DFT results

compound; space group; functional; mean atomic volume [Å³/atom]; lab value
L10 NiFe; P4/mmm; MACE-MPA-0 (machine-learned potential); 11.4; volume = 11.49 Å³/atom (diffraction)
Bi2Te3; R-3m, rhombohedral; PET-MAD-S 1.6+D3(BJ) (machine-learned potential); 35.0; volume = 33.87 Å³/atom (diffraction)
cubic perovskite CsSnI3; -; PBEsol; 46.7; CsSnI3 (Pnma): volume = 43.59 Å³/atom (300 K, diffraction)
Ge2SnSiO8; Immm; MACE-MPA-0 (machine-learned potential); 10.0; -
In2Al3Ga3N2As6; C2, monoclinic; PBE; 21.3; -
MgSnZn2O4; P1, triclinic; SevenNet-l3i5 (machine-learned potential); 13.8; -
CoNiF4; Cmmm, orthorhombic; CHGNet 0.3.0 (machine-learned potential); 11.9; -
alpha-quartz GeO2; -; PBEsol; 13.6; volume = 13.54 Å³/atom (298 K, diffraction)
PtPdF8; C2; PBE; 13.6; -
K4Sn5Si7P12; Pm, monoclinic; PBE; 25.9; -
WMoSe4; C2/m, monoclinic; PBE+D3(BJ); 19.8; -
ilmenite-type CoTiO3; -; r2SCAN; 10.2; volume = 10.27 Å³/atom (diffraction)